| Formula | Symmetry | System | Functional | Result | experiment |
|---|---|---|---|---|---|
| Na2Lu2B2TeO10 | P21/c | - | r2SCAN+rVV10 | mean atomic volume 12 Å³/atom | volume = 11.66 Å³/atom (293 K, diffraction) |
| Rh14Sr5B10 | Fmmm | - | r2SCAN | net magnetization 0.0 Bohr magnetons per atom | - |
| Zn6VO4(PO4)3 | P1 | - | PBE0 | net magnetization 0.0 Bohr magnetons per atom | - |
| NbMg2N3 | Cc | - | HSE06 | mean atomic volume 10 Å³/atom | - |
| RuTi3(010) surface | Immm | - | LDA | electron work function 4.7 eV | - |
| K2SrTh2Mo6O24 | P-1 | Ag on Sr's site | r2SCAN, against HSE06's band edges | donor ionisation energy (E_C − E_D) 2.64 eV; acceptor level above the VBM 1.64 eV; distance of the deepest charge transition level from the closer band edge 1.64 eV | - |
| AlAgTeSe | I212121 | - | HSE06 | calculated band gap 2.1 eV | - |
| zircon-type ZrSiO4 | - | - | r2SCAN | hole polaron hopping barrier 0.12 eV | - |
| CaSiO3 | P212121 | - | HSE06 | calculated band gap 6.7 eV | - |
| GaLuO3(11-20) surface | P63cm | - | band alignment in G0W0 (on r2SCAN's bands) | G₀W₀ ionisation potential (IP) 7.92 eV; E_vac − E_CBM (G0W0, most stable face) 2.61 eV | - |
| luzonite-type In3GaAs4 | P-43m | - | HSE06 with spin-orbit coupling | calculated band gap 0.5 eV | In0.75Ga0.25As (alloy, F-43m): band gap = 0.57 eV (12 K, band-to-band photoluminescence peak) |
| WMn3O6(10-10) surface | R-3 | - | r2SCAN+U+rVV10 | surface energy σ 1.3 J/m2 | - |
| ZrNiGe | Pnma | - | r2SCAN | net magnetization 0.0 Bohr magnetons per atom | - |
| RbSbSe2 | C2/c | - | r2SCAN+rVV10 | mean atomic volume 35 Å³/atom | - |
| Ga3ZnTh2 | Fmmm | - | PBEsol | bulk modulus B 101 GPa | - |
| NaSi2N3 | Cmc21 | - | HSE06 | calculated minimum direct band gap 5.83 eV | - |